When a neutral Zn vacancy (VZn) (next to 4 Sc and 4 Zn) in Zn2AgSc in F-43m (32-atom supercell) is calculated with r2SCAN, the electronic density of states near the Fermi level (within about 0.4 eV) is 0.439 states/eV per atom.
We ran PBEsol on a neutral native C interstitial (C_i) in Ti2CGe in R-3m (28-atom supercell) and found that its electronic density of states near the Fermi level (within about 0.4 eV) is 0.504 states/eV per atom.
When OsK2Cs2O4 in C2/m is calculated with AM05 (remark: doubtful: the gap is so narrow that the bands may be inverted), the direction-averaged hole mass m_h (harmonic mean) is 4.121 m₀.
When the (010) surface of CaBiO2Cl in P21/m (10.2 Å film) is calculated with HSE06, the calculated minimum direct energy gap is 4.287 eV.
When a substitutional Al impurity at the B site (AlB) (site 3 of 3) in BeB2C2 in Pmmn (substitution level 1/16) is calculated with MACE-MPA-0 (machine-learned potential), the substitution energy E_sub is 2.82 eV.
When Ni2Cu3Ag4 in C2/m is calculated with r2SCAN, the ρ is 9.880 g cm⁻³, the mean nearest-neighbor separation is 2.540 Å, the a-axis length is 9.519 Å, the cell parameter along the b axis is 2.823 Å, the c-axis lattice parameter is 9.896 Å and the angle between the a and c axes of the conventional cell is 110.8 °.
We ran r2SCAN on a substitutional Ga impurity at the As site (GaAs) (next to 6 Nb) in NbTaCAs in P-6m2 (substitution level 1/8) and found that its substitution energy E_sub is 0.74 eV.
We ran HISS on Bi2MoTi5 in I4/mmm and found that its electronic density of states near the Fermi level (within about 0.4 eV) is 0.477 states/eV per atom.
When ZnAuMg6(100) in I4/mmm (d_slab = 11.4 Å) is calculated with PBEsol (remark: doubtful), the E_vac − E_F is 3.91 eV.
We ran optPBE-vdW on Hf3ZrSe5Te3 in Cm and found that its formation energy from the elements is -1.17 eV atom⁻¹.
When Fe7Co5Ni2 in P4/mmm is calculated with EAM (force field), the bulk modulus K is 168 GPa.
When a substitutional Te impurity at the Ge site (TeGe) in GeCu2O4 in Fddd (substitution level 1/4) is calculated with BEEF-vdW (remark: not the ground state), the electronic density of states near the Fermi level (within about 0.4 eV) is 0.316 states/eV per atom, the spin polarisation near the Fermi level is -9.11 %, the net spin magnetisation per cell is 6.099 μ_B and the maximum site-projected spin moment is 0.534 μ_B.
We ran r²SCAN+rVV10 on a substitutional Ru impurity at the Ir site (Ru_Ir) in Ir3V in Pm-3m (substitution level 1/24) and found that its electronic density of states near the Fermi level (within about 0.4 eV) is 0.582 states/eV per atom.
We ran r2SCAN on Ir substituting for Co in La3CoSn in Pm-3m (1 in 8) and found that its electronic density of states near the Fermi level (within about 0.4 eV) is 0.664 states/eV per atom.
When a substitutional K impurity at the La site (KLa) (next to 8 Co, 6 Ge, 4 La and 4 P) in Co4La2Ge3P in P4mm (substitution level 1/6) is calculated with PBEsol, the electronic density of states near the Fermi level (within about 0.4 eV) is 0.756 states/eV per atom, the spin polarisation near the Fermi level is 9.21 %, the net spin magnetisation per cell is 3.51 μ_B and the maximum site-projected spin moment is 0.526 μ_B.
When a thin film exposing the (110) face of ZrPbF6 (around 9 angstroms thick, outermost fluorine swapped out for chlorine) is calculated with HSE03, the calculated minimum direct energy gap is 5.263 eV.
When TaWNb2Si4P4 in I4mm is calculated with r2SCAN, the average volume per atom is 14.9 Å3/atom.
We ran HSE06 on a neutral C interstitial (C_i) in Ga5RuHf in P4/mmm (28 atoms per supercell, pure elements as reference) (remark: doubtful: it includes the strain energy of another functional's geometry) and found that its formation enthalpy is 1.59 eV.
We ran r²SCAN+D3(BJ) on a substitutional Ga impurity at the In site (GaIn) in InRh4TiMg2 in P4/mmm (substitution level 1/4) and found that its electronic density of states near the Fermi level (within about 0.4 eV) is 0.254 states/eV per atom.
When a thin film exposing the (11-20) face of ScKSe2 (about 14 Å thick, orientation given in the ordered crystal's axes, with rubidium in place of the outermost potassium) is calculated with HSE06, the calculated band gap is 2.38 eV.
When Zn6S5Te in C2 is calculated with PET-OMAD-S (machine-learned potential), the bulk modulus K is 70 GPa.
We ran LDA+SOC on hexagonal close-packed Sn(0001) (d_slab = 21.3 Å) (remark: doubtful: it includes the strain energy of another functional's geometry) and found that its surface energy is 0.53 J/m2. As measured, Sn (I41/amd) has a mean surface energy of 0.673 J/m² (at melting point, in vacuum, zero creep).
We ran r2SCAN on the (101) surface of PdIn4 in P4/nbm (6.4 Å film) and found that its electronic density of states near the Fermi level (within about 0.2 eV) is 0.438 states/eV per atom.
When Pd3ZnPu2 in R-3m is calculated with LDA, the electronic density of states near the Fermi level (within about 0.4 eV) is 2.040 states/eV per atom, the spin polarisation near the Fermi level is 77.30 % and the maximum site-projected spin moment is 5.034 μ_B.
We ran HSE06 on GeSi2 in Pmna and found that its average volume per atom is 20.9 Å3/atom.
When HgCd3MgO5 in Cm is calculated with r2SCAN, the average nearest-neighbor distance around Cd (CN = 6) is 2.364 Å and the average nearest-neighbor distance around Hg (CN = 6) is 2.424 Å.
We ran HSE06 on a neutral O vacancy (VO) (next to 1 Nb and 2 Ti) in Ti2NbHfO8 in Immm (36-atom supercell) and found that its electronic density of states near the Fermi level (within about 0.4 eV) is 0.094 states/eV per atom, its spin polarisation near the Fermi level is 81.09 %, its net spin magnetisation per cell is 3 μ_B and its maximum site-projected spin moment is 0.538 μ_B.
When the (11-20) surface of IrRhCoNi in R3m (6.6 Å film) is calculated with PBEsol, the E_vac − E_F is 4.68 eV.
We ran rMS-RPBEl on Al4IrCaSi2 in P4/mmm and found that its electronic density of states near the Fermi level (within about 0.4 eV) is 0.205 states/eV per atom.
We ran r²SCANh on a neutral native S interstitial (S_i) in CdAgKS2 in P2/c (30-atom supercell) and found that its calculated largest E_g near the Fermi energy is 2.961 eV and its calculated HOMO-LUMO gap is 2.961 eV. As measured, undoped CdAgKS2 (alloy, P-3m1) has a band gap of 1.92 eV (diffuse reflectance).
When a neutral Te vacancy (VTe) (next to 1 Hf and 2 Nb) in a sheet of NbHf2Te6 (27-atom supercell) is calculated with LDA (remark: doubtful: the result may have an error that comes from the set-up or the analysis), the E_vac − E_F is 4.90 eV.
When a neutral Mg vacancy (VMg) in Ir5Mo4Mg in P4/mmm (40-atom supercell) is calculated with PBEsol, the electronic density of states near the Fermi level (within about 0.4 eV) is 0.709 states/eV per atom.